1. Cu₃Co₃Te₂O₁₂ (space group R3̄, no. 148): r2SCAN+U atomic volume 11.0 Å³ per atom
2. Hf₃MoZn₂(132) surface (space group Cmmm, no. 65): r²SCAN E_surf 2.03 J m⁻²
3. nickel germanate (space group Fd3̄m, no. 227), gap: HSE06, wavelength: 589, thickness: 500: r2SCAN+U with independent particles and HSE06's gap, where absorption reaches 1 per μm (remark: 0.89 eV above the gap) photon energy at which the absorption coefficient reaches 1 μm⁻¹ 4.79 eV
4. scheelite-type terbium chromate(V): the RPA on the spins' coupling (on r2SCAN+U's orbitals) E_AFM − E_FM (RPA) -8 meV per magnetic atom
5. Ba2AlCr2F11 (space group P32): r2SCAN+U atomic volume 14.0 Å³ per atom
6. NaSrAs₃O₉ (space group P1̄, no. 2): r2SCAN+rVV10 G 24 GPa, modulus of elasticity in tension 62 GPa
7. HfAl₄C₄ (space group P3̄m1, no. 164): r²SCAN crystal density 5.29 g cm⁻³, signed distance to the hull of all other phases (positive above) 12 meV per atom, atomisation energy per atom 6.09 eV/atom, density of states at the Fermi level 0.12 per eV per atom
8. CaLuMn₄Si₄ (space group P4/mmm, no. 123), double counting: fixed, kelvin: 600: r2SCAN+DMFT at 600 K with a fixed double counting magnetic-ion contribution to the states at the poorer edge of the DMFT gap (0 if there is no gap or a wide band sets it) 0.00 %
9. CaV₃O₅ (space group P2₁/m, no. 11): r2SCAN+DMFT at 600 K magnetic-ion contribution to the states at the poorer edge of the DMFT gap (0 if there is no gap or a wide band sets it) 79 %
10. BaY₂ZnO₅ (space group Pnma, no. 62): HSE calculated direct band gap 4.71 eV
11. Fe₉ZnGe₂ (space group P3̄m1, no. 164): r²SCAN formation energy from the elements 0.01 eV/atom
12. Ti₃Mo₃B₄ (space group Amm2, no. 38), double counting: fixed, bands: r2scan, kelvin: 600: r2SCAN+DMFT at 600 K with a fixed double counting magnetic-ion contribution to the states at the poorer edge of the DMFT gap (0 if there is no gap or a wide band sets it) 0.00 %
13. Sr₂ScRuO₆ (space group P1̄, no. 2): r²SCAN magnetization M 0.00 Bohr magnetons per atom
14. Sc₄Pt₇Ge₆ (space group Im3̄m, no. 229): the RPA on a reaction (on r2SCAN's orbitals, with some energies from r2SCAN) (remark: from its rivals) energy released by reactive uptake of N₂ in the random-phase approximation 3.71 eV per molecule
15. alpha-zinc orthovanadate: HSE calculated electronic band gap 4.33 eV [experiment: band gap 2.96 eV (powder, UV-vis absorption edge with integrating sphere)]
16. Mg₃₀NbVO₃₂ (space group P4/mmm, no. 123): r2SCAN+U formation energy from the elements -2.95 eV/atom
17. CaBe₂P₂(101̄1) surface (space group P3̄m1, no. 164): r²SCAN valence band maximum below the vacuum level 3.89 eV
18. Cs₄InI₅(120) surface (space group P4, no. 75): r2SCAN+rVV10 E_surf 0.21 J m⁻²
19. LiFeMoO₄Cl (space group P2₁/m, no. 11): r2SCAN+U magnetization M 0.00 Bohr magnetons per atom
20. BiScTe3 (space group R3m): r2SCAN+D4 crystal density 6.50 g cm⁻³, signed distance to the hull of all other phases (positive above) 24 meV per atom
21. H5As3O10 (space group P-1), (111) surface: r2SCAN+rVV10 E_surf 0.46 J m⁻²
22. HoFe₅Al₇ (space group Imm2, no. 44): r²SCAN (remark: 4f moments left out) maximum local magnetic moment 2.68 μB, net magnetization 0.65 T, magnitude of the spin polarisation P at the Fermi energy 24 %, energy change from FM to the most stable non-FM ordering 14 meV per magnetic atom [experiment: HoFe5Al7 (alloy, I4/mmm): saturation moment per atom 0.1538 μB (2 K, magnetization along the easy [110] axis)]
23. Ba₄SrO₅ (space group I4/m, no. 87): AFQMC on cohesion (against r2SCAN) AFQMC correction to the cohesive energy -0.08 eV/atom
24. KCaAsO₄ (space group Cmcm, no. 63): r²SCAN calculated electronic band gap 4.60 eV
25. La₂NiSnO₆ (space group P2₁/c, no. 14): r2SCAN, at 300 K with vibrations r2SCAN volume at room temperature including vibrational effects 13.04 Å³ per atom
26. sodium orthosilicate (space group P1̄, no. 2): HSE calculated direct band gap 5.13 eV
27. Sr₂(O₂)F₂ (space group C2/m, no. 12): r²SCAN atomic volume 15.7 Å³ per atom
28. Ga₂SiSe (space group I4̄2d, no. 122): r2SCAN+rVV10 crystal density 4.47 g cm⁻³, signed distance to the hull of all other phases (positive above) 42 meV per atom, atomisation energy per atom 3.69 eV/atom
29. Ag2SiSe3 (space group P21/c): r²SCAN crystal density 5.46 g cm⁻³, signed distance to the hull of all other phases (positive above) 18 meV per atom, atomisation energy per atom 3.33 eV/atom
30. LiVOF₃ (space group P2₁, no. 4): r2SCAN+U atomic volume 11.6 Å³ per atom
31. YMoO3 (space group Pnma): r2SCAN+U, at 300 K with vibrations mean atomic volume at room temperature including lattice vibrations from r2SCAN with a Hubbard U correction 12.49 Å³ per atom
32. Co4Pt (space group I4/m): r2SCAN+DMFT at 600 K with a fixed double counting, paramagnetic energy gap from paramagnetic DMFT 0.0 eV, DMFT instantaneous local magnetic moment 1.589 μB, DMFT persistent local moment 0.68 μB